DFT results

Ge₂SiN₄ in P2₁/m, monoclinic, +1.5% biaxial strain in the (001) plane | r2SCAN+D3(BJ) | calculated smallest direct gap: 3.305 eV
HfTi₃Ge₂Si₆ in P2, monoclinic, +1.5% biaxial strain in the (001) plane, other dimensions held | DFT (PBE) | density of states within about 0.4 eV of the Fermi level: 0.373 states/eV per atom | energy relative to the unstrained cell: 5.806 meV/atom | mean in-plane stress, positive in tension: 4.231 GPa
GaTe (gallium telluride), 2D sheet | PBE+D4 | electron affinity: 3.77 eV
Ta₂Mo₂GeSi₇ in Imm2, orthorhombic | PET-OMat-S (machine-learned potential) | shear modulus (Hill average): 140.2 GPa | Young's modulus (Hill average): 334.6 GPa | Poisson's ratio (Hill average): 0.194 | longitudinal speed of sound in a polycrystal: 6.825 km/s | transverse speed of sound in a polycrystal: 4.206 km/s | elastic Debye temperature: 568.2 K
AlGaAsP in Pmm2, orthorhombic, +1.2% biaxial strain in the (010) plane | r2SCAN+rVV10 (remark: doubtful) | mean electron mass: 0.35 electron masses
HgZn₃S₂Se₂ in Cm, monoclinic, +0.75% uniaxial strain along [100] | DFT (PBEsol) | calculated band gap: 0.40 eV
ZrV₂N₃ in P-3m1, trigonal | DFT (PBE) | energy of formation: -1.16 eV per atom
Y₃AlO₆ in R3, rhombohedral | DFT (PBEsol) (remark: doubtful) | hole mass (harmonic mean over directions): 2.154 m_e
HfZr4Se10 in R-3m | MACE-MPA-0 (machine-learned potential) | lowest optical phonon at the zone centre (negative if imaginary): 34.42 cm⁻¹
Sn₂ZrTiO₆ in Pmm2, orthorhombic, +3% uniaxial strain along [010] | MACE-MPA-0 (machine-learned potential) | volume: 14.7 Å³ per atom
CoNi₃Cu₂Sn₂ in Pm, monoclinic | DFT (PBEsol) | shortest distance from Sn to its first shell of neighbours: 2.607 Å | longest distance from Sn to its first shell of neighbours: 2.687 Å
FeCo in Pm-3m, on the lattice of FePd | DFT (PBEsol) | mean distance to the nearest neighbour: 2.597 Å | mean distance from the Co site to its 8 nearest neighbours: 2.597 Å
SnHg₃Se₂Te₂ in C2/m, monoclinic | DFT (PBEsol) | density of states within about 0.2 eV of the Fermi level: 0.239 states/eV per atom
rhombohedral antimony in R-3m, rhombohedral, -0.5% uniaxial strain along [11-20] | MS2 | energy relative to the unstrained cell: 0.111 meV/atom | uniaxial stress, positive in tension: -0.266 GPa
SiBr₄ (silicon tetrabromide) in P2₁/c, monoclinic | DFT (r2SCAN) | hole mass (harmonic mean over directions): 2.527 m_e
TiW in Pm-3m, -1.2% uniaxial strain along [111] | DFT (PBEsol) | volume: 15.5 Å³ per atom
Mn4FeNiB4 in C2/m | DFT (PBE) | net moment: 0.77 μB per atom
RuIr in P3m1 | r2SCAN+rVV10 (remark: doubtful: it includes the strain energy of another functional's geometry) | energy of formation: -0.02 eV per atom
Sn₂SiS₄ in P2₁/c, monoclinic, +4.5% uniaxial strain along [010], other dimensions held | HSE06@PBE | calculated band gap: 2.69 eV [measured: unstrained Sn2SiS4 (monoclinic, P21/c): band gap = 2.0 eV]
rocksalt tin selenide | DFT (LDA) | bulk modulus: 59 GPa [measured: SnSe (alpha-SnSe, GeS type, orthorhombic Pnma): bulk modulus = 31.1 GPa (synchrotron powder XRD in DAC)]
RbCuTe in P4/nmm, +1% biaxial strain in the (001) plane | DFT (PBE) (remark: without LO-TO splitting) | top optical phonon: 114 cm⁻¹
purple plague (AuAl₂), at 1.5 GPa | DFT (PBEsol) | density of states within about 0.2 eV of the Fermi level: 0.299 states/eV per atom | mean Fermi velocity: 10.96 10⁵ m/s | melting point: 1207 K [measured: AuAl2 (Fm-3m) at ambient pressure: melting point = 1061 °C (congruent, Smith thermal analysis)]
YTeI, 2D sheet, on the lattice of BiTeI | DFT (PBEsol) | mean electron mass: 0.64 electron masses
hexagonal lithium iodide, -1.2% biaxial strain in the (0001) plane | DFT (PBE) | energy relative to the unstrained cell: 0.862 meV/atom | mean in-plane stress, positive in tension: -0.316 GPa
perovskite-type YRh3B in Pm-3m, +4.5% biaxial strain in the (110) plane, other dimensions held | DFT (PBE) | calculated band gap: 0.00 eV [measured: unstrained YRh3B (Pm-3m): band gap = 0 eV (a metal, no gap)]
NbTa3 in P2/m, on the lattice of NbMo3 | DFT (PBEsol) | mean distance to the nearest neighbour: 2.726 Å | mean distance from the Ta site to its 8 nearest neighbours: 2.740 Å
2H delafossite AlCuO₂, at 3 GPa | PBE+SOC | calculated smallest direct gap: 2.512 eV
Co₄Cu₃Al₇ in P3m1, trigonal, +1.6% uniaxial strain along [11-20] | DFT (PBEsol) | net moment: 0.21 μB per atom
CuO in P42/mmc | PET-OMAD-S (machine-learned potential) | volume: 10.7 Å³ per atom [measured: CuO (C2/c): volume = 10.13 Å³/atom (diffraction)]
CuAu-ordered InGaSb2 in P-4m2 | PET-OMAD-S (machine-learned potential) | bulk modulus: 43 GPa
TiS (titanium monosulfide) in F-43m, cubic | DFT (PBE) | density: 3.257 g/cm³ | mean distance to the nearest neighbour: 2.365 Å | lattice constant a: 5.463 Å | shortest distance from Ti to another atom: 2.365 Å [measured: TiS (P63/mmc): density = 4.46 g/cm³]
Cu2InAlO4 in P-3m1 | DFT (PBE) | volume: 12.1 Å³ per atom